Calculated properties

Cs2PtH2 [I4/mmm] was studied in DFT (PBEsol), where its volume equals 24.9 Å^3/atom.
Within MS-PBEl, SrCaPt2Zn [Imm2] is found to have a mean density of states in a window of roughly ±0.2 eV centred on E_F of 0.417 states/eV per atom.
Within hybrid DFT (HSE06), B2 VRu (+1.5% uniaxial strain parallel to [111]) is found to have a volume of 13.1 Å^3/atom. In experiments on unstrained VRu (Pm-3m), the volume is 13.37 Å³/atom (diffraction).
hexagonal LaCuSn [No. 186] was studied in hybrid DFT (HSE06) (remark: doubtful), where its mean density of states in a window of roughly ±0.2 eV centred on E_F equals 0.176 states/eV per atom, its G_VRH equals 45.83 GPa, its VRH Young's modulus equals 112.3 GPa, its single-crystal elastic constant C11 equals 147.9 GPa, its single-crystal elastic constant C12 equals 43.27 GPa and its single-crystal elastic constant C13 equals 41.53 GPa.
Within DFT (PBEsol), ThCr2Si2-type LaCo2P2 [No. 139] is found to have a calculated band gap of 0.00 eV. As measured, LaCo2P2 (I4/mmm) has a band gap of 0 eV (a metal, no gap).
Mo2GaC MAX phase [No. 194] was studied in OFR2, where its mean density of states in a window of roughly ±0.2 eV centred on E_F equals 0.569 states/eV per atom.
Li2NbBiO6 [R-3] was studied in optPBE-vdW, where its average electron effective mass equals 0.77 m_0.
Within DFT (r2SCAN), tetragonal CaMg5N2Bi2 [No. 139] is found to have an average electron effective mass of 0.14 m_0.
TiWPtCu [Pmmm] was studied in DFT (r2SCAN), where its volume equals 14.5 Å^3/atom.
BaCu2Se2 [P-3m1] was studied in hybrid DFT (HSE06), where its formation energy from the elements equals -1.04 eV/atom.
Within WC, tetragonal PtNi4 [No. 87] (-4.5% uniaxial strain parallel to [110]) is found to have a net spin moment of 0.57 Bohr magnetons per atom.
Within DFT (PBEsol), tetragonal Ti2Ru2NiCuAl2 [No. 115] is found to have a B_0 of 194 GPa.
tetragonal ordered BeZn0.5Hg0.5S2 [No. 111] ((001) plane strained biaxially by +0.5%) was studied in DFT (r2SCAN), where its lowest zone-center optical phonon frequency (negative if imaginary) equals 66.91 1/cm, its average high-frequency dielectric constant equals 5.894, its long-wavelength refractive index n_∞ averaged over polarisation directions equals 2.428 and its optical anisotropy Δn (n_e − n_o) equals 0.056.
trigonal Sn2In2STe4 [No. 164] was studied in rev-vdW-DF2, where its formation energy from the elements equals -0.32 eV/atom.
Within DFT (PBEsol), RbKAuAs [P21/m] is found to have an average electron effective mass of 0.28 m_0.
IrInS [Pmn21] was studied in DFT (PBEsol) (remark: doubtful), where its average high-frequency dielectric constant equals 24.01, its direction-averaged lattice contribution to the thermal conductivity at room temperature equals 13.28 W/(m·K), its average lattice thermal conductivity of the isotopically pure crystal at room temperature equals 13.59 W/(m·K) and its long-wavelength refractive index n_∞ averaged over polarisation directions equals 4.900.
Within DFT (PBEsol), rocksalt calcium oxide [No. 225] is found to have a Hill-averaged Poisson ratio of 0.219, a longitudinal sound speed in the polycrystalline material of 8.072 km/s, a v_t (polycrystal) of 4.842 km/s and a Debye temperature (elastic) of 667.8 K. When it is measured, the Poisson's ratio is 0.21 (polycrystal, 298 K), the longitudinal speed of sound is 7.933 km/s (rock salt, 273 K, Hill average of single-crystal constants, ultrasonic pulse), the transverse speed of sound is 4.92 km/s (298 K) and the Debye temperature is 674.9 K (rock salt, single crystal, 298 K, from elastic constants, Hill average from single-crystal constants).
TaIrGe [F-43m] (+1.6% biaxial strain in the (110) plane) was studied in DFT (LDA), where its calculated band gap equals 0.82 eV. When unstrained TaIrGe (cubic half-Heusler (LiAlSi-type), F-43m) is measured, the band gap is 1.64 eV (ceramic, 300 K, UV-vis diffuse reflectance).
Within PET-OMat-S (machine-learned potential), tetragonal MgTaAu2 [No. 139] (remark: without LO-TO splitting) is found to have a highest Γ-point phonon frequency of 243 1/cm.
Within hybrid DFT (HSE06), tetragonal ordered CdSe0.125Te0.875 [No. 111] is found to have a calculated band gap of 1.58 eV.
hexagonal MgSc2B6 [No. 191] was studied in DFT (r2SCAN), where its intrinsic resistivity at 300 K equals 13.8 μΩ-cm.
Within PET-OMat-S (machine-learned potential), rhombohedral Cd3Hg2Zn2Se7 [No. 160] (remark: without LO-TO splitting) is found to have a highest Γ-point phonon frequency of 207 1/cm.
Within hybrid DFT (HSE06), tetragonal ordered MgS0.5Te0.5 [No. 122] is found to have a calculated smallest valence-to-conduction band gap at the same k-point of 3.350 eV.
triclinic ordered AlClI0.5Br1.5 [No. 1] was studied in MACE-MPA-0+D3(BJ) (machine-learned potential), where its volume equals 27.7 Å^3/atom.
HfAuCd2 [F-43m] was studied in SCAN, where its volume equals 19.0 Å^3/atom.
monoclinic yttrium oxide (under +3.38% shear between [100] and [010]) was studied in r2SCAN+D3(BJ), where its average high-frequency dielectric constant equals 4.038 and its long-wavelength refractive index n_∞ averaged over polarisation directions equals 2.010. Experimentally, unstrained Y2O3 (B-type, C2/m) has a refractive index of 1.97 (at 589 nm, only one index listed). Experimentally, unstrained Y2O3 (Ia-3) has an electronic permittivity of 3.7 (from n squared).
Within DFT (LDA), cubic CuIn2 [No. 225] (remark: without LO-TO splitting) is found to have a highest Γ-point phonon frequency of 166 1/cm.
tetragonal MgCd2WN4 [No. 121] was studied in BLYP, where its average electron effective mass equals 0.55 m_0.
monoclinic ordered Ga0.25Al0.75N [No. 12] ((001) plane strained biaxially by -1%) was studied in PBEsol+D3(BJ), where its calculated band gap equals 3.06 eV. Experimentally, Ga0.25Al0.75N (alloy, wurtzite, P63mc) has a band gap of 5.25 eV (film, 300 K, deep-UV photoluminescence).
orthorhombic Cs4Au2PBi [No. 38] was studied in optB88-vdW, where its volume equals 40.6 Å^3/atom.
Within SCAN, cubic NaLaAuAs [No. 216] is found to have a calculated band gap of 0.49 eV.
tetragonal ordered In0.5Al0.5P [No. 115] (P = 2 GPa) was studied in DFT (LDA), where its volume equals 21.8 Å^3/atom.